spinel CdCr2Se4 [Fd-3m], neutral cadmium antisite on the chromium site (Cd_Cr), 28-atom simulation cell; r2SCAN meta-GGA; calculated max. energy gap near E_F: 0.408 eV; calculated E_LUMO − E_HOMO: 0.000 eV [measured: undoped CdCr2Se4 (Fd-3m): band gap 1.3 eV (300 K)]